Computed values

| Formula | Symmetry | Case | Theory | Volume [Å³/atom] | measured |
|---|---|---|---|---|---|
| Au$_{3}$Ag$_{5}$ | Pm, monoclinic | -1% uniaxial deformation along [100] | SevenNet-l3i5 (machine-learned potential) | 18.1 | - |
| sodium lanthanum sulfide (NaLaS$_{2}$) | I4$_{1}$/amd, tetragonal | I41/amd symmetry prior to optimization | DFT-PBEsol | 24.8 | - |
| NaGaSeTe | P3m1, trigonal | - | PBE+D3(BJ) | 29.1 | - |
| B$_{5}$As$_{2}$Sb$_{3}$ | R3m, rhombohedral | - | DFT-PBE | 16.7 | - |
| Ga3AlO6 | Cm | +2% uniaxial strain along [001] | SevenNet-0+D3(BJ) (machine-learned potential) | 10.4 | - |
| ordered Sn$_{0.125}$Ge$_{0.875}$ | Amm2, orthorhombic | +2% uniaxial deformation along [100] | GFN1-xTB (tight binding) | 25.4 | - |
| PtPb | P6$_{3}$/mmc, hexagonal | -1% (10$\bar{1}$0) biaxial strain | DFT-PBE | 22.8 | unstrained PtPb (P63/mmc): volume = 21.49 Å³/atom (diffraction) |
| β-silver orthovanadate | - | 4 GPa | PET-OMat-S (machine-learned potential) | 15.1 | Ag3VO4 (C2/c) at ambient pressure: volume = 14.58 Å³/atom (100 K, diffraction) |